Computed values

At the r2SCAN level, Si: the Si(001) surface with 2 Ge, 1 Si and 2 H added, structure c4ee3c shows an E − E_initial of -0.43 eV.
At the r2SCAN+D4 level, GeNCl [P4/nmm] shows an average volume per atom of 18.6 Å³ per atom.
At the HSE06+D3 level, Li₂PdCl₆ [P1̄] shows an average volume per atom of 20.6 Å³ per atom.
Experimentally, InSe (R3m) has a work function of 4.5 eV ((001) face, XPS secondary-electron cutoff). At the PBE level, the (111) B1 InSe surface shows an electron work function of 3.84 eV.
At the VASP (HSE06, coarse mesh) level, AlGaIn₂Sb₄ strained by −2% shows a coefficient of radiative recombination (B) of 1.93 10⁻¹⁰ cm³/s, a log10 of the direct eeh Auger coefficient of -27.66 cm⁶/s and a valley offset ΔE from Γ to the lower of X and L of -0.0907 eV.
At the r2SCAN level, the (11-20) surface of Li4PtIn [P6/mmm] shows a surface energy per unit area of 0.78 J/m^2.
At the VASP (PBEsol) level, GaSb (dopant: Be, doping density: 10^20.3/cm³, growth: 600 °C at anion share 0.7) (remark: in holes, at the solubility limit) shows a log₁₀(doping limit/cm⁻³) of 20.38.
At the HSE06 with charged-cell correction level, WSe₂ (dopant: Nb, doping density: 10^20.56/cm³, growth: 800 °C at anion share 0.3) shows an acceptor level above the valence band maximum of 0.139 eV.